| compound | symmetry | system | theory | calculated bandgap [eV] | experimental value |
|---|---|---|---|---|---|
| InNiZnSc | F-43m, no. 216 | - | BLYP | 0.0 | - |
| SnCa2GeSe4 | P2/m, no. 10 | - | DD-PBE0 | 1.5 | - |
| SnLaKF6 | P3, no. 143 | - | RS-DDH | 6.7 | - |
| Zn3Hg3Se4Te2 | Cm, no. 8 | at 2 GPa | B1WC | 0.8 | - |
| GeBi2Te4 | R-3m, no. 166 | -1% uniaxial strain along [0001] | DFT (LDA) | 0.5 | unstrained GeBi2Te4 (R-3m): band gap 0.2 eV |
| WBaO3 | Pm-3m, no. 221 | - | DFT (r2SCAN) | 0.0 | - |
| AlGaScN3 | Imm2, no. 44 | -1.5% uniaxial strain along [010] | revPBE0 | 3.7 | - |
| ordered Mg0.75Cd0.25Te | P-43m, no. 215 | - | optB88-vdW | 1.9 | Mg0.75Cd0.25Te (alloy, F-43m): band gap 2.8 eV (film) |
| ZnLi2GeTe4 | I-42m, no. 121 | - | DFT-PBEsol | 0.4 | - |
| ZnAu | I41/amd, no. 141 | - | HISS | 0.0 | ZnAu (CsCl type, Pm-3m): band gap 0 eV (a metal, no gap) |
| AgAuNi2 | Fm-3m, no. 225 | on the lattice of Ni2AuSn | DFT (LDA) | 0.0 | - |
| Al3Y | R-3m, no. 166 | - | rSCAN | 0.0 | - |
| GaIn3Te2Se2 | R3m, no. 160 | +1.5% shear strain between [1-100] and [11-20] | HSE06+D3(BJ) | 0.5 | - |
| GaCuO2 | I-42d, no. 122 | - | DFT (LDA) | 0.0 | GaCuO2 (phase not stated): optical gap 3.6 eV (direct absorption edge, at F and L points) |
| ottemannite Sn2S3 | - | -1.5% biaxial strain in the (001) plane | DD-RSH-CAM+SOC | 1.3 | unstrained Sn2S3 (Pnma): band gap 1.15 eV (powder, optical measurement) |
| In3Cd3P3Se2S | Cm, no. 8 | at 0.5 GPa | DFT (r2SCAN) | 1.1 | - |
| CdI2-type HfSe2 | - | +5.4% shear strain between [1-100] and [11-20] | hybrid DFT (HSE06) | 0.9 | unstrained HfSe2 (P-3m1): band gap 1.1 eV |
| Au2SiSb | R-3m | on the lattice of Au2GeSb | MS-B86bl | 0.0 | - |
| Na2BeI3Br | Cm, no. 8 | on the lattice of BeAg2I3Br | PBE0 | 5.5 | - |
| TiHf4S6Se4 | P3m1, no. 156 | +0.5% uniaxial strain along [1-100] | CAM-B3LYP | 3.4 | - |
| Mg2Cd5Te7 | R3m | - | DFT (r2SCAN) | 1.5 | - |
| CuCdCsSe2 | Cmme, no. 67 | - | DFT-PBEsol | 1.7 | - |
| SrMg2O3 | Immm | - | hybrid DFT (HSE06) | 5.0 | - |
| In4PAs2Sb | P-4m2, no. 115 | - | HISS | 0.8 | - |
| InScYN3 | P3m1, no. 156 | -2% biaxial strain in the (0001) plane | DD-RSH-CAM | 2.1 | - |
| SrLiP | P63/mmc, no. 194 | on the lattice of LiSrAs | DFT (LDA) | 1.1 | - |
| SnKP | P3m1, no. 156 | - | DFT-PBEsol | 0.9 | - |
| AuZn2Al6 | P-62m | - | DFT (r2SCAN) | 0.0 | - |
| Ga2MgS4 | P-42m, no. 111 | - | hybrid DFT (HSE06) | 3.2 | - |
| Re2MoS4Se2 | P-6m2 | - | MS0 | 0.0 | - |
| MgZn5S2Se4 | Cm | - | r²SCAN+D3(BJ)-ATM | 2.2 | - |
| AlGa7N5As3 | P3m1, no. 156 | -1.5% biaxial strain in the (0001) plane | DFT (r2SCAN) | 0.0 | - |